With r2SCAN, we obtain for chernovite-(Y) (AsO<sub>4</sub>Y) a cell length a of 7.070 Å and a c-axis length of 6.301 Å. In experiments on it, a = 7.039, c = 6.272 Å (chernovite, single crystal).
With rVV10, we obtain for B2 AlCo a bulk elastic modulus of 181 GPa. Experiment gives it a bulk modulus of 162 GPa.
Calculations on goslarite (ZnSO<sub>4</sub>·7H<sub>2</sub>O) with PBEsol yield a volume of 9 Å³/atom.
Calculations on V (Im-3m) with rev-vdW-DF2 yield a bulk elastic modulus of 190 GPa. Experimentally, V (Im-3m) has a bulk modulus of 155 GPa (298 K).
Calculations on tetragonal Na<sub>2</sub>OSb<sub>2</sub>Ti<sub>2</sub> (I4/mmm, #139) with B3LYP yield a spin moment per Ti atom of 0.75 μB.
With r2SCAN, we obtain for orthorhombic GaLiSe<sub>2</sub> a cell length a of 6.883 Å, a b-axis length of 8.274 Å and a c-axis length of 6.594 Å. In the lab, it shows a = 6.832, b = 8.237, c = 6.535 Å (diffraction, on the paper's own axes).
With revPBE+D3, we obtain for zincblende InP (F-43m, #216) a bulk elastic modulus of 66 GPa. As measured, it has a bulk modulus of 71 GPa (cubic).
Calculations on orthorhombic B<sub>2</sub>Bi<sub>2</sub>O<sub>7</sub>Zn (Pba2, #32) (on the r2SCAN structure) with CAM-B3LYP yield a calculated energy band gap of 6.6 eV. Experiment gives B2Bi2O7Zn (phase not stated) a band gap of 3.03 eV.